DFT results

Task: estimate the r²SCAN result for Sc2Ti2Ni7Pd5 [No. 121] (-1.5% equibiaxial strain in (001)).
Answer: average volume per atom 13 Å³ per atom

Task: estimate the r2SCAN+SOC result for Sc6C [P-31m].
Answer: average volume per atom 22 Å³ per atom

Q: What does SCAN give for TiMoCN [No. 160]?
A: The average volume per atom is 10 Å³ per atom.

Q: What does r²SCAN give for LaMoAl4 [Pmma]?
A: The average volume per atom is 20 Å³ per atom.

Task: estimate the r²SCAN result for Hf4ZrRh [P4/mmm] (+0.5% uniaxial strain along [001]).
Answer: average volume per atom 21 Å³ per atom

Task: estimate the EAM (force field) result for ZrTaAg8 [No. 12].
Answer: average volume per atom 18 Å³ per atom

Task: estimate the r²SCAN result for Co7Ni [No. 187].
Answer: average volume per atom 11 Å³ per atom

Task: estimate the MACE-MPA-0 (machine-learned potential) result for Cu6SiO8 [No. 225] (under 6 GPa).
Answer: average volume per atom 12 Å³ per atom

Task: estimate the PET-MAD-S 1.6 (machine-learned potential) result for Y2Ga2Se [No. 166] (-3% equibiaxial strain in (0001)).
Answer: average volume per atom 22 Å³ per atom

Task: estimate the LDA result for CO2 [No. 15].
Answer: average volume per atom 13 Å³ per atom
In experiments on CO2 (Pa-3), the volume is 14.82 Å³/atom (150 K, diffraction).

Q: What does r²SCAN give for Zn2SSe [No. 8]?
A: The average volume per atom is 21 Å³ per atom.

Q: What does PBEsol give for AlB4N5 [No. 82] ([001] axis strained uniaxially by +3%)?
A: The average volume per atom is 7 Å³ per atom.

Q: What does PBEsol give for MAX-phase Nb2GaC ([11-20] axis strained uniaxially by +1.6%)?
A: The average volume per atom is 14 Å³ per atom.

Task: estimate the PBEsol result for Zr5S4 [No. 87] (under 10 GPa).
Answer: average volume per atom 18 Å³ per atom

Task: estimate the r²SCAN result for Zr2Ti2Ru3N7 [R3m] (-1% biaxial strain in the (0001) plane).
Answer: average volume per atom 10 Å³ per atom

Task: estimate the HSE06+D3(BJ) result for Hf4Se7Te [P3m1].
Answer: average volume per atom 24 Å³ per atom

Q: What does r²SCAN give for Pb4STe3 [No. 166] (+3% equibiaxial strain in (0001))?
A: The average volume per atom is 34 Å³ per atom.

Q: What does PBEsol give for SiSn [F-43m]?
A: The average volume per atom is 27 Å³ per atom.

Q: What does r2SCAN+rVV10 give for Mo2O2ICl7 [No. 1]?
A: The average volume per atom is 24 Å³ per atom.

Task: estimate the r²SCAN result for Cu3AgTiTe4 [No. 23] (-1.6% equibiaxial strain in (001)).
Answer: average volume per atom 25 Å³ per atom

Q: What does PBEsol give for Sr2VInAl2S8 [No. 111]?
A: The average volume per atom is 24 Å³ per atom.

Task: estimate the r²SCAN result for In2Al4P3Sb3 [No. 156] (-2% equibiaxial strain in (0001)).
Answer: average volume per atom 26 Å³ per atom

Q: What does WC give for Fe6PtPd [No. 225] ([001] axis strained uniaxially by +1.5%)?
A: The average volume per atom is 12 Å³ per atom.

Q: What does PBEsol give for CuGe4Se3Te2 [No. 107]?
A: The average volume per atom is 22 Å³ per atom.